When Zr<sub>5</sub>FeAl<sub>2</sub> (space group I4/mcm, No. 140) is calculated with DFT-r2SCAN, the energy of formation is -0.27 eV/atom.
When Cs<sub>3</sub>BAs<sub>2</sub> (space group C2/c, No. 15) is calculated with DFT-r2SCAN, the density is 3.90 g/cm³, the energy above competing phases is -74 meV/atom and the cohesive energy is 2.87 eV/atom. Measurements on Cs3BAs2 (monoclinic) find a density of 3.929 g/cm³ (single crystal, X-ray density).
We ran DFT-HSE06 on RbFePdF<sub>6</sub> (space group F-43m, No. 216) and found that its volume is 15.6 Å³/atom.
We ran r2SCAN+rVV10 on LiSiO(OH)<sub>3</sub> (space group P1, No. 1) and found that its calculated band gap is 5.81 eV.
We ran DFT-PBEsol on NiVO(OH)<sub>4</sub>·H<sub>2</sub>O (space group P1, No. 1) and found that its net moment is 0.00 μB/atom.
We ran DFT-r2SCAN on Ta<sub>3</sub>Mn<sub>3</sub>C (space group P-31m, No. 162) and found that its largest atomic moment is 3.82 μB, its magnetisation is 0.00 T, its size of the spin polarisation at Fermi level is 0.0 % and its lead of parallel spins over the best other order is -32 meV per magnetic atom.
When Y<sub>4</sub>Pt<sub>7</sub>Ge<sub>6</sub> (space group Im-3m, No. 229) is calculated with DFT-r2SCAN, the volume is 18.1 Å³/atom.
We ran PBEsol+DMFT at 600 K on CaCr2O4 (space group P21/m) (double counting: following, kelvin: 600) and found that its magnetic ions' share of the states at the poorer edge of the gap by DMFT, taken as 0 if there is no gap or a wide band sets it is 80 % and its mean lasting moment of the Cr atoms by DMFT is 2.9 μB.
We ran optB86b-vdW on Ag2NO3 (space group I-42m) and found that its density is 5.06 g/cm³ and its energy above competing phases is 134 meV/atom.
When manganese tetraboride (space group Pnnm, No. 58) is calculated with DFT-PBE, the net moment is 0.00 μB/atom.
We ran DFT-HSE06 on TlCd<sub>2</sub>SbTe<sub>4</sub> (space group R-3m, No. 166) and found that its calculated least direct gap is 1.15 eV.
When NaGdCuI<sub>5</sub> (space group P-1, No. 2) is calculated with DFT-r2SCAN, the volume is 39.1 Å³/atom.
We ran r2SCAN+rVV10 on WRe2Ni2 (space group Cmcm) and found that its density is 17.07 g/cm³, its energy above competing phases is 96 meV/atom, its cohesive energy is 6.84 eV/atom and its states at Fermi level is 0.82 per eV per atom.
When Mn<sub>4</sub>Bi<sub>3</sub>Sb (space group P-6m2, No. 187) is calculated with DFT-r2SCAN, the self-consistent anisotropy field in r2SCAN is 6.3 T, the self-consistent magnetic hardness κ in r2SCAN is 1.80, the self-consistent bound on the energy product in r2SCAN is 184 kJ/m³ and the magnetisation μ0M in r2SCAN is 0.96 T.
We ran rev-vdW-DF2 on α-stannous sulfide and found that its net moment is 0.00 μB/atom.
When lanthanum orthoborate (space group Pm-3m, No. 221) is calculated with DFT-r2SCAN, the net moment is 0.00 μB/atom.
When Mn<sub>5</sub>H<sub>2</sub>F<sub>8</sub> (space group I4<sub>1</sub>md, No. 109) is calculated with r2SCAN+U, the shear modulus is 28 GPa and the Young's modulus is 75 GPa.
When Fe2ScNbO6 (space group P1) is calculated with r2SCAN+U, the volume is 11.3 Å³/atom.
We ran diffusion Monte Carlo on cohesion (with LDA's fixed nodes, against r2SCAN) on calcite CaCO3 (space group R-3c) and found that its correction by diffusion Monte Carlo to the cohesive energy is -0.10 eV per atom.
When BaThBr<sub>6</sub> (space group C2/m, No. 12) is calculated with r2SCAN+rVV10, the energy of formation is -2.15 eV/atom.
We ran DFT-r2SCAN on Na<sub>2</sub>UTiO<sub>6</sub> (space group P2<sub>1</sub>/c, No. 14) and found that its energy of formation is -2.95 eV/atom.
We ran DFT-r2SCAN on hcp Ru (space group P63/mmc) and found that its volume is 13.5 Å³/atom. In experiments on it, the volume is 13.55 Å³/atom (diffraction).
When MnAlSi (space group P4/nmm) is calculated with DFT-PBE, the energy of formation is -0.39 eV/atom.
When TlMnO<sub>3</sub> (space group R-3, No. 148) is calculated with r2SCAN+U, the energy of formation is -1.41 eV/atom.
We ran G0W0@r2SCAN on ordered Hg<sub>0.5</sub>Cd<sub>0.5</sub>Se (space group C2/c, No. 15) (start: r²SCAN) and found that its least direct gap by G0W0 from r2SCAN is 1.95 eV and its excess of the least direct gap over the band gap by G0W0 from r2SCAN is 0.06 eV.
When Tl<sub>7</sub>Fe<sub>2</sub>O<sub>2</sub>Cl<sub>8</sub> (space group I4/mmm, No. 139) is calculated with DFT-r2SCAN, the energy of formation is -1.23 eV/atom.
We ran DFT-r2SCAN on MnCo4Ga2Al (space group P4/mmm) and found that its calculated band gap is 0.00 eV.
We ran DFT-PBE on SrRu<sub>2</sub>C<sub>2</sub> (space group I4/mmm, No. 139) and found that its energy of formation is 0.12 eV/atom.
We ran r2SCAN+U+rVV10 on Na<sub>3</sub>Mn<sub>2</sub>CrO<sub>6</sub> (space group C2/m, No. 12) and found that its energy of formation is -2.10 eV/atom.
We ran DFT-HSE06 on cadmium monoantimonide (space group Pbca, No. 61) and found that its calculated band gap is 0.53 eV. In experiments on it, the band gap is 0.45 eV (300 K, quoted from Ermanis and Miller).
We ran DFT-r2SCAN on AcNpO4 (space group P21/c) and found that its bulk modulus is 119 GPa.
We ran DFT-r2SCAN on LaNi<sub>3</sub>In<sub>2</sub> (space group P6/mmm, No. 191) and found that its density is 8.37 g/cm³, its energy above competing phases is 57 meV/atom, its cohesive energy is 4.09 eV/atom and its states at Fermi level is 0.57 per eV per atom.